Simulation summary

We ran DFT (PBEsol) on CuNpNO (P4/nmm, tetragonal) and found that its calculated density is 11.99 g/cm3, its average distance from each atom to its closest neighbor is 2.211 angstrom, its lattice parameter a is 3.457 angstrom, its c-axis lattice parameter is 7.667 angstrom and its mean bond length between the N site and its 4 nearest neighbours is 2.187 angstrom. When TlIF6 (R-3m, rhombohedral) is calculated with r2SCANh, the theoretical lowest direct band-gap energy E_dir is 4.695 eV. We ran PET-OMat-S (machine-learned potential) on Au2Cs4AsP (Amm2, orthorhombic) and found that its V/N is 38 A^3/atom. We ran WC on GdSH (P4/nmm, tetragonal) and found that its magnetic moment per atom is 2.3 μB/atom. When In2Ag4Ca3 (C2/m, monoclinic) (under uniaxial strain of -2.4% in the [100] direction) is calculated with SevenNet-l3i5 (machine-learned potential), the V/N is 25 A^3/atom. When unstrained Zn3P2 (tetragonal, P42/nmc) is measured, the band gap is 1.5 eV (direct). When alpha-Zn3P2 (P4_2/nmc, tetragonal) (under uniaxial strain of +2.4% in the [001] direction) is calculated with PBE0@PBE, the theoretical band gap Eg is 1.8 eV. When Ga6BP6Sb (R3m) is calculated with PET-OMat-S (machine-learned potential), the V/N is 21 A^3/atom. When C4H2N2Se4 (P2_1/c, monoclinic) (at 4.5 gigapascals) is calculated with DFT-LDA, the V/N is 12 A^3/atom. When Ag7Ge (Fm-3m, cubic) is calculated with GFN1-xTB (tight binding), the min. optical phonon freq. at Γ (imag. as negative) is 30.94 cm⁻¹. When C6H4BrAsO2 (P1, triclinic) (at 2 gigapascals) is calculated with DD-r2SCANH, the theoretical band gap Eg is 3.9 eV. We ran DFT (PBEsol) on InGaFe (Pmmm, orthorhombic) (ferromagnetic (100) planes stacked antiferromagnetically) and found that its magnetic moment per atom is 0.0 μB/atom. We ran HSE06 hybrid DFT on Cs2GeTe2 (Ibam, orthorhombic) and found that its calculated density is 4.165 g/cm3, its average distance from each atom to its closest neighbor is 3.320 angstrom, its lattice parameter a is 8.034 angstrom, its lattice parameter b is 15.54 angstrom, its c-axis lattice parameter is 7.584 angstrom and its mean bond length between the Ge site and its 4 nearest neighbours is 2.924 angstrom. We ran LDA+U on BiCuO2 (Immm, orthorhombic) and found that its theoretical lowest direct band-gap energy E_dir is 0.692 eV. We ran r2SCAN meta-GGA on FeIr4In3 (P4/mmm) and found that its magnetic moment per atom is 0.6 μB/atom. When W4Se5Te3 (Cm) (+1.2% uniaxial strain along [010]) is calculated with DFT-LDA, the hole effective mass (harmonic mean over directions) is 0.959 m0. Experiment gives Ag2KPS4 (I-42m) a volume of 22.56 Å³/atom (diffraction). We ran r2SCAN+D3(BJ) on Ag2KPS4 (I-42m, tetragonal) and found that its V/N is 22 A^3/atom.